PBE+U predicts that CoCa2F6 (space group Cmce) has a net moment of 0.33 μB per atom.

SevenNet-l3i5 (machine-learned potential) predicts that NbZrCa2O6 (space group I4/m) has an energy of formation of -2.92 eV per atom.

DFT-r2SCAN predicts that CdHgSeTe (space group Pmm2) (remark: doubtful: it includes the strain energy of another functional's geometry) has an energy of formation of -0.42 eV per atom.

HSE03 predicts that As2Sb2Se3Te3 (space group Cm) (external pressure of 4.5 GPa) (remark: doubtful: the step to a band edge, which was taken from another method's bands, may not hold here) has a theoretical band gap of 0.00 eV.

mBJ predicts that BiAu2S3 (space group P21/c) has a mean electron mass of 1.35 electron masses.

When MgGeN2 (Pna21) is measured, the band gap is 4.28 eV (film, optical transmittance). GW (G0W0@PBE) predicts that MgGeN2 (magnesium germanium nitride) (space group P3m1) has a theoretical band gap of 1.00 eV.

rev-vdW-DF2 predicts that Cu2ClI (space group Amm2) has a volume of 20.6 Å³ per atom.

Measurements on Al0.4Ga0.6Sb (alloy, F-43m) find a band gap of 1.16 eV (300 K, cast ingot, p-type 8.6e17 to 2.8e18 cm-3, optical). DFT-PBE gives Ga3Al2Sb5 (space group R3m) (remark: doubtful: the gap is so narrow that the bands may be crossed or inverted) a theoretical band gap of 0.09 eV.